First-principles data

With MACE-MPA-0 (machine-learned potential), we obtain for Nb1 O6 Sc1 Sr2 in Amm2, no. 38 (remark: without LO-TO splitting) a highest-frequency Γ mode without LO–TO splitting of 764 cm⁻¹.

With MACE-MPA-0 (machine-learned potential), we obtain for titanium orthosilicate in I-4, no. 82 an elastic stiffness coefficient c11 of 46.65 GPa, an elastic stiffness coefficient c12 of -20.12 GPa, an elastic stiffness coefficient c13 of 9.15 GPa, an elastic stiffness coefficient c33 of 48.26 GPa and an elastic stiffness coefficient c44 of 0.03 GPa.

Calculations on heazlewoodite (nickel subsulphide) (+3% biaxial strain in the (0001) plane) with MACE-MPA-0 (machine-learned potential) yield a V/N of 13.9 Å³/atom. Experiment gives unstrained Ni3S2 (R32) a volume of 13.50 Å³/atom (diffraction).

With PBE, we obtain for Ag3 Cu3 Sn2 in Pmm2, no. 25 (+2% biaxial strain in the (001) plane) an electronic density of states near the Fermi level (within about 0.2 eV) of 0.249 states/eV per atom.

Calculations on alpha-PbO2-type stannic oxide with PBE yield a calculated bandgap energy of 1.37 eV. When SnO2 (Pbcn) is measured, the band gap is 3.74 eV (film, optical transmission).

With PBEsol, we obtain for MnFeNi2 in Cmmm (+1.2% biaxial strain in the (100) plane) a V/N of 11.0 Å³/atom.

With PET-OMat-S (machine-learned potential), we obtain for ScB4P5 in R3m (remark: without LO-TO splitting) a highest-frequency Γ mode without LO–TO splitting of 771 cm⁻¹.

With PBE, we obtain for scandium aluminate in R3, no. 146 (R3 order with 50% unlike pairs) a relative energy E_rel (reference: R3c ordering) of 29.04 meV per atom.

With PW91, we obtain for Al1 Ga3 N4 in Pm, no. 6 a calculated bandgap energy of 2.24 eV. In the lab, Al0.25Ga0.75N (alloy, amorphous) shows an optical gap of 4.1 eV (film, from transmission cutoff near 300 nm, UV-visible transmission).

Calculations on BiScAl2O6 in I-42m with GLLB-SC yield a reciprocal of the direction-averaged inverse hole effective mass of 1.036 m0.

Calculations on AgFeS2O8 in C2/m with PBE+U yield a ΔE_f of -1.67 eV per atom.

With r2SCAN, we obtain for Al1 As4 Ga3 In1 Sb1 in Cm, no. 8 a reciprocal of the direction-averaged inverse hole effective mass of 0.114 m0.

Calculations on AlB2-type YB2 in P6/mmm with r2SCAN yield a density ρ of 5.037 g cm⁻³, a mean nearest-neighbour distance of 2.175 Å, a unit-cell parameter a of 3.300 Å, a cell length c of 3.863 Å and a mean Y-site bond distance (CN = 12) of 2.713 Å. Measurements on it find a density of 5.05 g/cm³ (AlB2 type, calculated from the unit cell) and a = 3.304, c = 3.846 Å (diffraction).

Calculations on Ag2 Cu3 Ni1 Sn2 in Pm, no. 6 (-1.2% biaxial strain in the (001) plane) with PBE yield a unit-cell parameter a of 4.964 Å, a unit-cell parameter b of 4.406 Å, a cell length c of 5.794 Å, a density ρ of 9.210 g cm⁻³, a mean nearest-neighbour distance of 2.655 Å and a min. Cu–1NN distance of 2.589 Å.

Calculations on O6 Pb2 Sn1 Zr1 in P4mm, no. 99 (-3.6% uniaxial strain along [001]) with GLLB-SC yield a conduction-band effective mass of 0.37 m0.

With PBEsol, we obtain for L1₂-ordered AgPt3 (-1.5% uniaxial strain along [001]) an electronic density of states near the Fermi level (within about 0.2 eV) of 0.904 states/eV per atom, a Fermi velocity averaged over the Fermi surface of 4.301 10⁵ m/s, an E_strain of 1.259 meV per atom and a uniaxial stress σ (positive in tension) of -1.760 GPa.

With PBE, we obtain for Cl2 K1 Rb1 in P4/mmm, no. 123 (+1.5% uniaxial strain along [100]) a calculated smallest valence-to-conduction band gap at the same k-point of 4.850 eV.

With MACE-MPA-0 (machine-learned potential), we obtain for C1 N4 Nb3 Ta2 in P3m1, no. 156 an elastic stiffness coefficient c44 of 94.90 GPa, a Poisson's ratio (Hill) of 0.326, a polycrystalline longitudinal sound velocity of 7.216 km/s, a speed of sound (shear waves, polycrystal) of 3.670 km/s and an elastic-constant Debye temperature T_D of 549.5 K.

With r2SCAN, we obtain for SiGa in I-4m2 a ΔE_f of 0.36 eV per atom.

With rSCAN, we obtain for L12 Fe3Pt in Pm-3m a magnetization M of 2.32 μB per atom. In the lab, Fe3Pt (Pm-3m) shows a saturation moment per atom of 2.2 μB (Cu3Au (L1_2) type, ordered, extrapolated to 0 K, magnetization).

With PBEsol, we obtain for zirconium titanate in Cm, no. 8 (+1.2% biaxial strain in the (010) plane) an E_strain of 3.472 meV per atom and a mean biaxial stress (tension positive) of 3.533 GPa.

Calculations on a two-dimensional crystal of manganese dibromide (+1.5% biaxial strain in its plane) with LDA (VWN) yield a largest atomic spin magnetic moment of 4.453 Bohr magnetons.

With PET-OMat-S (machine-learned potential), we obtain for Fe1 Ni1 O6 Sc2 in R3, no. 146 an elastic stiffness coefficient c44 of 53.52 GPa.

With PBE, we obtain for Ag1 Ga1 O4 Sr2 in P4/mmm, no. 123 (+1.5% shear strain between [110] and [001]) a mean nearest-neighbour distance of 2.145 Å, a min. Ga–1NN distance of 1.924 Å and a first-shell Ga bond distance (max.) of 1.924 Å.